DFT results

DFT (PBEsol) predicts that monoclinic SnGeSi4O12 (C2, monoclinic) has a unit-cell edge length a of 14.18 Å, a unit-cell parameter b of 4.878 Å, a c of 8.972 Å, a mass per unit volume of 3.389 g/cc, a mean nearest-neighbour distance of 1.647 Å and a ∠(a, c) of the conventional cell of 128.5 °.

PET-MAD-S 1.6 (machine-learned potential) gives hexagonal NaNbS2 (P6_3/mmc, hexagonal) (-1.2% isotropic strain within the (10-10) plane) a minimum optical phonon frequency ω_min at the Γ point (imaginary modes negative) of 56.60 1/cm.

DFT (PBE) gives Ba2OTe (P3m1) (at 3 GPa) a cell volume per atom of 36.3 A^3/atom. Measurements on Ba2OTe (P4/nmm) at ambient pressure find a volume of 31.49 Å³/atom (200 K, diffraction).

MACE-MPA-0 (machine-learned potential) predicts that Sc3CoC4 (Immm) has a cell volume per atom of 11.1 A^3/atom. When it is measured, the volume is 11.11 Å³/atom (293 K, diffraction).

r2SCAN meta-GGA gives cubic Hf3N4 (I-43d, cubic) a cell volume per atom of 15.3 A^3/atom.

DFT (PBEsol) predicts that monoclinic Zn3P2O8 (C2/c, monoclinic) (remark: doubtful: it includes the strain energy of another functional's geometry) has an E_f of -2.01 eV per atom. When Zn3P2O8 (phase not stated) is measured, the formation enthalpy is -2899.5 kJ/mol (298 K).

SevenNet-0+D3(BJ) (machine-learned potential) gives orthorhombic Ti2N2IBr (Pmm2, orthorhombic) a Voigt–Reuss–Hill shear modulus of 24.89 GPa, an isotropic Young's modulus in the Voigt–Reuss–Hill (VRH) scheme of 62.22 GPa and a Voigt-Reuss-Hill Poisson ratio ν_VRH of 0.250.

PET-OMAD-S (machine-learned potential) gives monoclinic HfZrNb2O8 (P2/m, monoclinic) (uniaxial strain ∥ [010]: +3%) a cell volume per atom of 10.5 A^3/atom.

HSE06@PBE gives Se2S (C2) (-3% biaxial strain in the (001) plane) a theoretical band gap E_g of 1.29 eV.

SevenNet-0 (machine-learned potential) predicts that monoclinic TiTaNbO6 (C2/m, monoclinic) has a minimum optical phonon frequency ω_min at the Γ point (imaginary modes negative) of 33.27 1/cm.

DFT (PBEsol) predicts that β-AgBiSe2 has a cell volume per atom of 23.8 A^3/atom. In experiments on AgBiSe2 (R-3m), the volume is 24.77 Å³/atom (diffraction).

DFT-LDA predicts that CsCl-type CsBr (Pm-3m, cubic) (at 2 GPa) has an electron band mass of 0.28 mₑ.